First-principles data

Compound; Space group; Case; measured; Method; Remark; Result
LuAgSe2; I41md; -; -; hybrid DFT (HSE06); -; computed minimum direct band gap 2.78 eV
NaSrP; P-62m, hexagonal; -; -; DFT (r2SCAN); -; computed minimum direct band gap 1.78 eV
Tl2InTaTe4; I-42m, tetragonal; -; -; hybrid DFT (HSE06); -; computed minimum direct band gap 1.60 eV
NaSH·H2O; Cc, monoclinic; -; -; hybrid DFT (HSE06); -; computed minimum direct band gap 4.80 eV
Nb3As2Se5; Pm-3m; -; -; DFT (r2SCAN); -; computed minimum direct band gap 0.74 eV
KCuS; P6_3/mmc, hexagonal; -; -; hybrid DFT (HSE06); -; computed minimum direct band gap 1.73 eV
BaHI; P4/nmm, tetragonal; -; -; hybrid DFT (HSE06); -; computed minimum direct band gap 3.58 eV
LiCuHfS3; Cmc2_1, orthorhombic; -; -; DFT (r2SCAN); -; computed minimum direct band gap 1.03 eV
Rb2Pd3S4; Fmmm; -; -; hybrid DFT (HSE06); -; computed minimum direct band gap 2.33 eV
GaAlF4; C2/c, monoclinic; -; -; hybrid DFT (HSE06); -; computed minimum direct band gap 4.60 eV
Sc2(CO3)F4; Amm2, orthorhombic; -; -; hybrid DFT (HSE06); -; "computed minimum direct band gap 6.66 eV; mass per unit volume 2.67 g/cm^3"
Ba3Ag2Te6; Imm2, orthorhombic; -; -; hybrid DFT (HSE06); -; computed minimum direct band gap 1.06 eV
beta-CaB4O7; -; -; -; hybrid DFT (HSE06); -; computed minimum direct band gap 8.93 eV
HF; Cmc2_1, orthorhombic; -; HF (solid, Cmc21): density = 1.653 g/cm³ (179.4 K); PBE0; -; "computed minimum direct band gap 11.12 eV; mass per unit volume 1.48 g/cm^3"
K3AgW2O8; C2/c, monoclinic; -; -; hybrid DFT (HSE06); -; computed minimum direct band gap 4.98 eV
MoO3; P21/c; -; MoO3 (orthorhombic alpha-MoO3, Pnma): smallest direct gap = 3.2 eV (nanostructure, diffuse reflectance spectroscopy); r2SCAN+D4; -; computed minimum direct band gap 2.24 eV
In3AsSe3; R3m, rhombohedral; -; -; HSE06+D3; -; "computed minimum direct band gap 0.96 eV; mass per unit volume 5.84 g/cm^3; formation energy with respect to competing phases 20 meV/atom"
AlVO4; Cc, monoclinic; -; -; DFT (r2SCAN); -; computed minimum direct band gap 3.83 eV
RbMg4Sb3; P4/mmm; -; -; hybrid DFT (HSE06); -; computed minimum direct band gap 1.58 eV
NaVO2F2; P2_1, monoclinic; -; -; DFT (r2SCAN); -; computed minimum direct band gap 3.21 eV
Rb2PtICl3; Amm2; -; -; hybrid DFT (HSE06); -; computed minimum direct band gap 2.65 eV
HfNF; P2_1/c, monoclinic; -; -; hybrid DFT (HSE06); -; "computed minimum direct band gap 4.13 eV; mass per unit volume 9.38 g/cm^3; formation energy with respect to competing phases -50 meV/atom"
Tb4N2Se3; C2/m, monoclinic; -; -; hybrid DFT (HSE06); 4f levels left out; computed minimum direct band gap 2.18 eV
LiTaOF4; C2; -; -; DFT (r2SCAN); -; computed minimum direct band gap 5.18 eV
SbBO3; P2_1/c, monoclinic; -; -; DFT (r2SCAN); -; computed minimum direct band gap 4.46 eV
Na2PdP2O7; P-1, triclinic; spin-paired calculation; -; r2SCAN+rVV10; -; computed minimum direct band gap 2.54 eV
SrCuSF; Cmme; -; SrCuSF (P4/nmm): band gap = 3.1 eV; hybrid DFT (HSE06); -; computed minimum direct band gap 2.69 eV
AlGeF5; P2_1, monoclinic; -; -; hybrid DFT (HSE06); -; computed minimum direct band gap 6.31 eV
CsTe2; C2, monoclinic; -; -; hybrid DFT (HSE06); -; computed minimum direct band gap 1.29 eV
Bi6UO12; R-3, rhombohedral; -; -; hybrid DFT (HSE06); -; computed minimum direct band gap 3.33 eV
ZnNbVO6; Cm, monoclinic; -; -; hybrid DFT (HSE06); -; computed minimum direct band gap 3.86 eV
MgBe2Ta2N4; R-3m, rhombohedral; -; -; hybrid DFT (HSE06); -; computed minimum direct band gap 1.36 eV